Calculated properties

compound; space group; system; lab value; theory; remark; result
Lu3FeSb; Pm-3m; -; -; r²SCAN; -; "electronic density of states near the Fermi level (within about 0.2 eV) 1.003 states/eV per atom; G_VRH 25.20 GPa; Young's modulus E in the Hill approximation 66.76 GPa; Hill-averaged Poisson ratio 0.325; speed of sound (longitudinal, polycrystalline) 3.193 km s⁻¹; speed of sound (shear waves, polycrystal) 1.627 km s⁻¹"
Hf2ZrN; Cmmm; +2.4% uniaxial strain along [010], other dimensions held; -; HSE06; -; "electronic density of states near the Fermi level (within about 0.2 eV) 0.317 states/eV per atom; ⟨vF⟩ 5.054 10⁵ m/s; elastic strain energy 8.319 meV/atom; stress along the uniaxial loading direction (positive for tension) 6.075 GPa"
Pd3ZnO6; Cmmm; -; -; r²SCAN; -; calculated direct gap Eg,dir 0.355 eV
Pd3CuZn2; P4/mmm; -; -; HSE06; -; volume per atom 13.9 Å3/atom
K2NaLiTe2; P-4m2; -; -; LDA; -; ΔEf -1.04 eV per atom
BaSrLa2Au8; Immm; -; -; r²SCAN; -; "calculated density 11.15 g/cm3; avg. NN distance rNN 2.958 Å; lattice parameter a 4.715 Å; unit-cell parameter b 8.405 Å; c 15.63 Å; average distance from Ba to its 14 nearest neighbors 3.584 Å"
LiGeF3; R3m; -; -; MS1; -; ΔEf -2.41 eV per atom
ZrVI6; P-31m; P = 2 GPa; -; PBEsol0; not the ground state; highest spin magnetic moment among all atomic sites 2.683 μ_B
Ti2Co3NiAl6; I4mm; P = 3 GPa; -; r²SCAN; without LO-TO splitting; highest phonon wavenumber at q = 0 (without LO–TO splitting) 401 cm^-1
Zn4SSe2Te; Amm2; -; -; PET-OMAD-S (machine-learned potential); -; volume per atom 22.9 Å3/atom
Se; P3121; +1.5% shear strain between [11-20] and [0001]; unstrained Se (P3221): highest zone-centre phonon 237 cm⁻¹ (Raman-active A1 mode); r2SCAN+D3(BJ); without LO-TO splitting; highest phonon wavenumber at q = 0 (without LO–TO splitting) 234 cm^-1
Mg4SnC2Sb; P-6m2; -; -; HSE06; -; ΔEf 0.40 eV per atom
BaMgAl3; I-4m2; +2% uniaxial strain along [100]; -; SevenNet-l3i5 (machine-learned potential); without LO-TO splitting; highest phonon wavenumber at q = 0 (without LO–TO splitting) 272 cm^-1
SrAg2Te2; P-3m1; -; -; r²SCAN; -; ΔEf -0.87 eV per atom
Ba6Se3Te2S; C2/m; -; -; r²SCAN; -; "harmonic mean of the directional hole effective masses 0.516 m_e; highest Gamma-point phonon wavenumber of the calculated cell 180.3 cm^-1; enthalpy of mixing ΔH_mix from the P4/mmm end members Ba2SeTe and Ba2SeS 1.432 meV/atom"
chalcopyrite MgSnAs2; I-42d; -; -; r²SCAN; -; volume per atom 27.7 Å3/atom
Ca2LaNbO6; R-3; -; -; r²SCAN; -; harmonic mean of the directional hole effective masses 2.925 m_e
Ti2HfIn; Cmmm; -; -; r2SCAN+D3(BJ); -; volume per atom 19.1 Å3/atom
ZrFe4Pd; F-43m; -; -; PBEsol; -; volume per atom 13.0 Å3/atom
Pb2PtS6; C2/m; -; -; OFR2; doubtful: it includes the strain energy of another functional's geometry; ΔEf -0.24 eV per atom
ZnSnP2 (zinc tin phosphide); P-4m2; (001) in-plane biaxial strain of +2%, no out-of-plane cell relaxation; -; r²SCAN; -; "avg. NN distance rNN 2.446 Å; minimum first-shell distance around P 2.410 Å; maximum distance from P to its first-shell neighbors 2.554 Å"
Pt3Ni2Au; P4/mmm; P = 10 GPa; -; EAM (force field); without LO-TO splitting; highest phonon wavenumber at q = 0 (without LO–TO splitting) 250 cm^-1
Zr2PbGeS6Se2; Cm; at 6 GPa; -; PET-OMat-S+D3(BJ) (machine-learned potential); -; lowest optical-branch frequency at the BZ center (negative for an imaginary mode) 47.32 cm^-1
ZrTaNbSi6; P2; -; -; r²SCAN; -; calculated electronic band gap 0.00 eV